formula  space group  system  theory  atomic volume [Å³/atom]  experiment
Cd$_{7}$ZnS$_{4}$Te$_{4}$  R3m  +2% [0001] uniaxial strain  Stillinger-Weber (force field)  28.4  -
erbium manganese antimonide Er$_{4}$MnSb$_{2}$  I4/m  -  PBE  27.1  -
Pb$_{2}$SbTaO$_{6}$  P4/mmm  -  r2SCAN  14.3  -
LiZrNbAg  Pmm2  -  PBE  18.3  -
Ga-II  I$\bar{4}$3d  -0.8% [111] uniaxial strain  PET-OMat-S (machine-learned potential)  19.2  unstrained Ga (Cmcm): volume = 18.68 Å³/atom (257 K, diffraction)
TaSi2Ge3  P3m1  -  PBE  22.9  -
B2 TiAu  Pm$\bar{3}$m  -  PBEsol  16.8  volume = 17.23 Å³/atom (diffraction)
PtNi2  P21/m  no spin  PBE  12.6  -
intermetallic Cu$_{2}$NiPb  Fm$\bar{3}$m  -  r2SCAN+rVV10  14.2  -
zinc-blende InAs  F-43m  +1.5% uniaxial strain along [111]  r2SCAN+D4  28.4  unstrained InAs (F-43m): volume = 27.79 Å³/atom (diffraction)
BaSrTi2O6  Amm2  -1% biaxial strain in the (010) plane  CHGNet 0.3.0+D3(BJ) (machine-learned potential)  12.4  -
zinc tin lead chloride ZnSnPbCl$_{6}$  P312  -  r2SCAN  26.6  -
titanium molybdenum germanide TiMoGe$_{2}$  P$\bar{6}$m2  under biaxial strain of +2.4% in the (0001) plane  optB88-vdW  16.8  -
intermetallic Nb$_{3}$Ir  Pm$\bar{3}$n  under biaxial strain of +2.4% in the (001) plane  PBEsol  17.2  unstrained Nb3Ir (Pm-3n): volume = 16.92 Å³/atom (diffraction)
WMoS$_{2}$Se$_{2}$  P3m1  -  PBE+D3(BJ)  18.4  -
ZrTaCSi  R3m  -  PET-OMAD-S (machine-learned potential)  14.7  -